## orthorhombic Nb3Ru5Ni4 (space group Pmmm, no. 47), (100) biaxial strain, ε = -1%
r2SCAN results
lattice constant a: 3.839 Å
lattice constant b: 3.792 Å
lattice constant c: 10.97 Å
density: 10.60 g/cm³
mean distance to the nearest neighbour: 2.626 Å
shortest distance from Nb to its first shell of neighbours: 2.611 Å

## monoclinic C20H12N4S4 (space group C2/c, no. 15), external pressure of 1 GPa
r2SCAN+D3(BJ) results
remark: doubtful: two programs disagree under rVV10
lattice constant a: 11.10 Å
lattice constant c: 17.79 Å
observed: C20H12N4S4 (C2/c): a = 11.796, b = 8.562, c = 18.814 Å (single crystal, 293 K, single-crystal X-ray diffraction, on the paper's own axes)